{"compound": "HfZrAs3Se", "space_group": "Cmm2, orthorhombic", "system": "Si substitutional on As (5-fold site), +3% biaxial strain in the (110) plane (indexed on the ordered cell), 1 in 12", "method": "LDA", "a-axis lattice constant [angstrom]": 5.190, "lattice constant b [angstrom]": 5.436, "unit-cell parameter c [angstrom]": 8.144, "mean distance between the dopant and its 5 nearest neighbours [angstrom]": 2.830, "change in cell volume per atom [%]": -0.215}
{"compound": "cubic double perovskite barium magnesium tungstate", "method": "r2SCAN", "a-axis lattice constant [angstrom]": 8.114, "observed": "a = 8.112 Å (diffraction)"}
{"compound": "ordered PbZr0.5Ti0.5O3", "space_group": "P4mm, tetragonal", "system": "Nb substitutional on Zr, 1 in every 4 substituted", "method": "PBEsol", "a-axis lattice constant [angstrom]": 3.999, "unit-cell parameter c [angstrom]": 8.294, "mean distance between the dopant and its 5 nearest neighbours [angstrom]": 1.945, "change in cell volume per atom [%]": -1.153}
{"compound": "LaPd2Sb2", "space_group": "P4/nmm", "method": "PBE", "a-axis lattice constant [angstrom]": 4.712, "unit-cell parameter c [angstrom]": 10.50, "ρ [g/cm³]": 8.484, "average distance from each atom to its closest neighbor [angstrom]": 2.816, "separation of the closest pair of atoms [angstrom]": 2.610, "observed": "a = 4.568, c = 10.266 Å (CaBe2Ge2 type, polycrystal, x-ray diffraction)"}
{"compound": "Hf2SnS6", "space_group": "C2/m", "method": "PBE+D3(BJ)", "a-axis lattice constant [angstrom]": 13.27, "lattice constant b [angstrom]": 3.616, "unit-cell parameter c [angstrom]": 8.539, "ρ [g/cm³]": 5.578, "average distance from each atom to its closest neighbor [angstrom]": 2.525, "cell angle beta (conventional cell) [°]": 103.9}
{"compound": "Ga2AlN3", "space_group": "P6_3mc, hexagonal", "method": "PBE", "a-axis lattice constant [angstrom]": 3.188, "unit-cell parameter c [angstrom]": 15.53}
{"compound": "B3 beryllium telluride", "system": "Se substitutional on Te, 1 in every 16 substituted", "method": "r2SCAN", "a-axis lattice constant [angstrom]": 5.632, "mean distance between the dopant and its 4 nearest neighbours [angstrom]": 2.293, "change in cell volume per atom [%]": -1.588}
{"compound": "ordered GaAs0.2Sb0.8", "space_group": "I-4m2, tetragonal", "method": "PBE", "a-axis lattice constant [angstrom]": 4.340, "unit-cell parameter c [angstrom]": 30.50, "ρ [g/cm³]": 5.265, "average distance from each atom to its closest neighbor [angstrom]": 2.641, "separation of the closest pair of atoms [angstrom]": 2.563}
{"compound": "tantalum arsenide", "space_group": "I4_1md, tetragonal", "method": "PBEsol", "a-axis lattice constant [angstrom]": 3.432, "unit-cell parameter c [angstrom]": 11.61, "ρ [g/cm³]": 12.43, "average distance from each atom to its closest neighbor [angstrom]": 2.598, "mean interatomic distance between arsenic and its 6 nearest neighbouring atoms [angstrom]": 2.604, "observed": "a = 3.435, c = 11.641 Å (body-centred tetragonal NbAs type, literature crystal structure determination)"}
{"compound": "ordered W0.5Mo0.5Ge0.5Si1.5", "space_group": "P4mm, tetragonal", "system": "Pb substitutional on Mo, 1 in every 4 substituted", "method": "r2SCAN", "a-axis lattice constant [angstrom]": 3.322, "unit-cell parameter c [angstrom]": 7.973, "mean distance between the dopant and its 10 nearest neighbours [angstrom]": 2.829, "change in cell volume per atom [%]": 6.158}
{"compound": "barium titanate", "space_group": "Cmm2, orthorhombic", "system": "Zr substitutional on Ti, +3% (110) epitaxial strain, dopant fraction 1/6", "method": "PBE", "a-axis lattice constant [angstrom]": 5.637, "lattice constant b [angstrom]": 5.821, "unit-cell parameter c [angstrom]": 4.354, "mean separation between the doped site and its nearest neighbour (NN) [angstrom]": 1.999, "change in cell volume per atom [%]": 1.090}
{"compound": "Pt3PdSi4", "space_group": "Pm, monoclinic", "system": "Au substitutional on Pd, 1 in every 4 substituted", "method": "PBE", "a-axis lattice constant [angstrom]": 5.668, "lattice constant b [angstrom]": 3.627, "unit-cell parameter c [angstrom]": 6.010, "mean distance between the dopant and its 10 nearest neighbours [angstrom]": 2.744, "change in cell volume per atom [%]": 0.924}
{"compound": "ordered Ga0.8Al0.2P", "space_group": "I-4m2, tetragonal", "system": "Ge substitutional on P (site 2 of 3), 20% Ge-doped", "method": "PBEsol", "a-axis lattice constant [angstrom]": 3.821, "unit-cell parameter c [angstrom]": 28.42, "mean distance between the dopant and its 4 nearest neighbours [angstrom]": 2.503, "change in cell volume per atom [%]": 2.842}
{"compound": "BC2N", "space_group": "Pmm2, orthorhombic", "method": "PBEsol", "a-axis lattice constant [angstrom]": 2.525, "lattice constant b [angstrom]": 2.551, "unit-cell parameter c [angstrom]": 3.627}
{"compound": "TiVO4", "space_group": "P21/m", "method": "PBE", "a-axis lattice constant [angstrom]": 5.879, "lattice constant b [angstrom]": 3.710, "unit-cell parameter c [angstrom]": 9.011, "ρ [g/cm³]": 2.752, "average distance from each atom to its closest neighbor [angstrom]": 1.796, "cell angle beta (conventional cell) [°]": 91.41}
{"compound": "ordered ZnSe0.5Te0.5", "space_group": "P2, monoclinic", "system": "S substitutional on Te (site 1 of 2), 1 in every 6 substituted", "method": "PBEsol", "a-axis lattice constant [angstrom]": 7.066, "lattice constant b [angstrom]": 4.061, "unit-cell parameter c [angstrom]": 9.183, "mean distance between the dopant and its 4 nearest neighbours [angstrom]": 2.394, "change in cell volume per atom [%]": -2.888}